First-principles data

[PET-MAD-S 1.6 (machine-learned potential)] GaAuLi2 in F-43m: cell volume per atom = 14.7 Å³/atom [observed: volume 14.81 Å³/atom (diffraction)]
[optB88-vdW] IrSi2 in Fm-3m, +2.4% uniaxial strain along [001] (remark: without LO-TO splitting): highest-frequency Γ mode without LO–TO splitting = 304 1/cm
[DFT-PBE] ordered PbHf0.5Ti0.5S3 in Pmm2: ΔEf = -0.96 eV per atom
[DFT (LDA)] fct iron platinum, at 1.5 GPa: magnetization M = 1.54 μB per atom [observed: FePt (P4/mmm) at ambient pressure: net moment 1.7 μB/atom]
[PET-OMat-S (machine-learned potential)] AlRu4NbTi2 in R-3m: cell volume per atom = 14.8 Å³/atom
[WC] ordered PtPdGe0.5Si1.5 in Pm (remark: doubtful: it includes the strain energy of another functional's geometry): ΔEf = -0.62 eV per atom
[DFT-PBE] FeLuTe3 in Pm-3m: cell volume per atom = 27.3 Å³/atom
[SCAN] In3PSb2 in Fmm2 (remark: doubtful: it includes the strain energy of another functional's geometry): relative energy E_rel (reference: I4/mmm ordering) = -0.347 meV per atom
[DFT-PBEsol] GaSc2N3 in P-3m1, +0.5% biaxial strain in the (0001) plane (remark: without LO-TO splitting): highest-frequency Γ mode without LO–TO splitting = 643 1/cm
[DFT (LDA)] CsNiCl3 (caesium nickel chloride) in P6_3/mmc: computed bandgap energy = 0.62 eV [observed: optical gap 3.51 eV (powder, diffuse reflectance)]
[DFT-PBEsol] ordered LiTa0.5Nb0.5O3 in R3 (remark: doubtful): electron band mass = 1.36 m₀
[DFT-PBEsol] NiPtK4 in R-3m, +1% uniaxial strain along [1-100]: ΔE vs. the undeformed cell = 0.126 meV per atom, applied uniaxial stress (σ > 0 for tension) = 0.137 GPa